| Formula | Space group | Case | Functional | Remark | Result | measured |
|---|---|---|---|---|---|---|
| tetragonal ZnInGaS4 | #82 | - | GGA-PBEsol | - | average electron effective mass 0.19 m_e | - |
| Cd2HgZnS4 | R3m | +3% uniaxial strain along [1-100] | vdW-DF-C09 | - | energy difference ΔE with respect to the unstrained lattice 2.928 meV/atom; uniaxial stress (tension positive) 1.372 GPa | - |
| wurtzite zinc monosulfide | - | - | r²SCAN | - | orientation-averaged phonon thermal conductivity at 300 K 38.58 W m-1 K-1; phonon thermal conductivity perpendicular to the c-axis at 300 K 38.11 W m-1 K-1; c-axis phonon thermal conductivity κph at T = 300 K 39.52 W m-1 K-1; directionally averaged lattice thermal conductivity at 300 K without isotope scattering 42.69 W m-1 K-1 | ZnS (cubic, F-43m): thermal conductivity 26.6 W/(m K) (single crystal, 298 K); ZnS (wurtzite, P63mc): thermal conductivity 27 W/(m K) (in the basal plane); ZnS (zincblende, F-43m): thermal conductivity 26.4 W/(m K) (273 K, mineral) |
| orthorhombic Rb2LiBi | #63 | biaxial ε∥ = -2%, (001) plane | vdW-DF-C09 | - | lowest zone-center optical phonon frequency (negative if imaginary) 41.76 cm⁻¹ | - |
| inverse perovskite Ba3PbO | - | - | r²SCAN | - | theoretical density 6.393 g/cm^3; average nearest-neighbor distance 2.969 Å; lattice constant a 5.485 Å; mean Pb-site bond distance (CN = 12) 3.878 Å | a = 5.489 Å (single crystal, 295 K, single-crystal X-ray diffraction) |
| tetragonal YRhPO | #129 | - | rMS-RPBEl | doubtful: it includes the strain energy of another functional's geometry | formation energy -2.0 eV/atom | - |
| LiIrSe2 | R-3m | - | HSE | - | computed VBM–CBM gap 1.7 eV | - |
| trigonal RbAlAsH | #156 | - | optPBE-vdW | doubtful | harmonic average of the effective mass of holes over crystal directions 0.316 m_e | - |